First-principles data

We ran DFT (PBEsol) on SrTa2S5O [Cm] (+2% uniaxial strain along [001]) and found that its average volume per atom is 22 Å³/atom.

When NaIrS2 [R-3m] is calculated with optB88-vdW, the theoretical minimum direct band gap is 1.103 eV.

We ran SevenNet-0 (machine-learned potential) on Be₄SO₃ [Amm2] (+1% biaxial strain in the (001) plane) and found that its average volume per atom is 9 Å³/atom.

We ran PBEsol+SOC on AlB2-type niobium diboride (+1.6% biaxial strain in the (10-10) plane) and found that its DOS within ~0.2 eV of E_F is 0.350 states/eV per atom, its Fermi-surface average of v_F is 8.044 10⁵ m/s, its E(ε) − E(0) is 9.175 meV per atom and its average in-plane stress (tensile positive) is 9.857 GPa.

When Cd₄Zn₂SeS₃Te₂ [C2] is calculated with PET-OMAD-S+D3(BJ) (machine-learned potential), the average volume per atom is 25 Å³/atom.

We ran rVV10 on LuBrI₂ [P2₁/m] (+0.75% biaxial strain in the (010) plane) and found that its minimum optical phonon frequency ω_min at the Γ point (imaginary modes negative) is 32.48 cm^-1.

We ran GW (G₀W₀@PBE) on NaNCO [R3m] (at 7.5 GPa) and found that its theoretical minimum direct band gap is 8.080 eV.

When InS [Pnnm] (-3.6% biaxial strain in the (100) plane, other dimensions held) is calculated with HSE06 hybrid DFT (remark: doubtful: the result may owe much to the strain of another method's geometry), the theoretical energy band gap is 2.3 eV. In the lab, unstrained InS (orthorhombic, Pnnm) shows a band gap of 2.07 eV (4.2 K).

We ran DFT (PBEsol) on Y₃Co₂Zn [P4/mmm] (remark: without LO-TO splitting) and found that its highest Γ-point phonon frequency is 200 cm^-1.

We ran r2SCAN meta-GGA on Yb₂ScInO [P4/mmm] and found that its DOS within ~0.2 eV of E_F is 0.164 states/eV per atom.

When HfZr₂SiC₄ [P3m1] (-0.75% biaxial strain in the (11-20) plane) is calculated with HSE06 hybrid DFT, the theoretical energy band gap is 1.4 eV.

We ran rSCAN on InBiTe2 [R3m] and found that its average volume per atom is 35 Å³/atom.

When Nb₄ZrS₉Te [P3m1] is calculated with rVV10, the DOS within ~0.4 eV of E_F is 0.539 states/eV per atom, the Hill shear modulus is 27.37 GPa, the Hill Young's modulus E_H is 68.02 GPa, the elastic stiffness c11 is 134.7 GPa, the elastic stiffness c12 is 32.36 GPa and the elastic stiffness c13 is 14.40 GPa.

We ran HSE06 hybrid DFT on defect chalcopyrite magnesium gallium selenide (on the lattice of MgAl2Se4) and found that its theoretical energy band gap is 2.9 eV. When unstrained MgGa2Se4 (defect chalcopyrite-like, tetragonal, I-4) is measured, the band gap is 2.96 eV (powder, 300 K, UV-Vis-NIR diffuse reflectance).

When BaCaAg₄S₄ [C2/m] is calculated with r2SCAN+D3(BJ) (remark: doubtful: it includes the strain energy of another functional's geometry), the formation energy referenced to the P-3m1 phases of CaAg₂S₂ and BaAg₂S₂ is 24.04 meV per atom.

We ran DFT (PBEsol) on SrAg₂S₂ [P-3m1] and found that its hole eff. mass (directional harmonic avg.) is 0.312 m_0, its Hill shear modulus is 26.54 GPa, its Hill Young's modulus E_H is 70.21 GPa, its elastic stiffness c11 is 108.5 GPa and its elastic stiffness c12 is 47.59 GPa.

We ran HSE06 hybrid DFT on Zr₄Te₃S [Pm] and found that its E_form is -1.1 eV/atom.

When tritantalum pentanitride (Ta₃N₅) [Cmcm] is calculated with DFT (PBEsol), the average volume per atom is 13 Å³/atom. As measured, it has a volume of 12.73 Å³/atom (diffraction).

We ran SevenNet-l3i5 (machine-learned potential) on CoRh₂Ir [I-4m2] (remark: without LO-TO splitting) and found that its highest Γ-point phonon frequency is 191 cm^-1.

When LiYPdSi [F-43m] is calculated with MS2, the theoretical energy band gap is 0.6 eV.

We ran rVV10 on Tl₂Ga₂S₃Te [P3m1] (remark: without LO-TO splitting) and found that its highest Γ-point phonon frequency is 249 cm^-1.

When BaSrNi4 [Immm] is calculated with HSE06 hybrid DFT (remark: doubtful: the average over energy may be far from the value at the Fermi level itself, and can even change the other way), the DOS within ~0.2 eV of E_F is 0.286 states/eV per atom.

We ran MACE-MPA-0 (machine-learned potential) on ZrNb₅ [Cmmm] (at 7.5 GPa) (remark: without LO-TO splitting) and found that its highest Γ-point phonon frequency is 217 cm^-1.

We ran rVV10 on LiHgBr₃ [C2/m] (-1% biaxial strain in the (001) plane) and found that its theoretical energy band gap is 1.5 eV.